{"formula": "La2Pt3Zn3", "sg": "Amm2, no. 38", "xc": "MACE-MPA-0 (machine-learned potential)", "E_form [eV per atom]": -0.70}
{"formula": "NbOI2 (niobium oxide diiodide)", "sg": "C2/m, no. 12", "case": "in the NbOBr2 lattice", "xc": "r2SCAN", "calculated lowest direct band-gap energy E_dir [eV]": 0.978}
{"formula": "SrCu2GeSb2", "sg": "P-3m1, no. 164", "case": "(0001)-plane biaxial strain: +2%", "xc": "TM", "calculated band gap [eV]": 0.00}
{"formula": "anti-CdCl2-type Cs2O", "sg": "R-3m", "xc": "r²SCAN+D3(BJ)", "V/N [Å³ per atom]": 32.9, "experiment": "volume 33.10 Å³/atom (diffraction)"}
{"formula": "In4Ga2Te3Se3", "sg": "P3m1, no. 156", "case": "(0001)-plane biaxial strain: +1.2%", "xc": "rev-vdW-DF2", "strain energy per atom [meV atom⁻¹]": 1.690, "average in-plane stress (σxx + σyy)/2 (tensile > 0) [GPa]": 0.803}
{"formula": "Sn3S2Se2Te2", "sg": "P3m1", "xc": "r2SCAN", "remark": "doubtful: it includes the strain energy of another functional's geometry", "E_form [eV per atom]": -0.30}
{"formula": "MoCo4Ni3", "sg": "I4/mmm, no. 139", "case": "at 6 GPa", "xc": "PET-OMat-S (machine-learned potential)", "V/N [Å³ per atom]": 10.9}
{"formula": "HgZn4S2Te3", "sg": "R3m", "case": "+0.5% biaxial strain in the (0001) plane", "xc": "r2SCAN", "unit-cell edge length a [Å]": 4.200, "unit-cell edge length c [Å]": 51.55, "density [g/cm³]": 5.750, "mean NN distance [Å]": 2.492, "shortest Hg–X distance (X in the first shell) [Å]": 2.762, "longest Hg–X distance (X = first-shell neighbor) [Å]": 2.770}
{"formula": "Sr2Au3AlGa4", "sg": "P-4m2, no. 115", "xc": "PBEsol", "DOS within ~0.2 eV of EF [states/eV per atom]": 0.432}
{"formula": "FeC4O4", "sg": "Ibam, no. 72", "xc": "mBJ", "calculated lowest direct band-gap energy E_dir [eV]": 2.928}
{"formula": "Li2MnCl4", "sg": "I-42m, no. 121", "case": "+2.4% (001) biaxial strain, out-of-plane dimension fixed", "xc": "WC", "largest local magnetic moment (spin contribution) [μB]": 4.288}
{"formula": "Heusler InMnAu2", "xc": "PBEsol", "magnetic moment per atom [μB per atom]": 0.99}
{"formula": "HfNb3In2", "sg": "P1, no. 1", "case": "(001)-plane biaxial strain: -2%", "xc": "r2SCAN", "V/N [Å³ per atom]": 19.2}
{"formula": "Cr2FePt9", "sg": "P4/mmm", "xc": "PET-OMat-S (machine-learned potential)", "E_form [eV per atom]": -0.24}
{"formula": "Cd3SnPb2As3Sb3", "sg": "Cm, no. 8", "xc": "PBEsol", "Debye temperature from elastic wave velocities [K]": 157.9}
{"formula": "WFe2AuN", "sg": "P4/mmm", "xc": "LAK", "remark": "not the ground state", "magnetic moment per atom [μB per atom]": 1.06}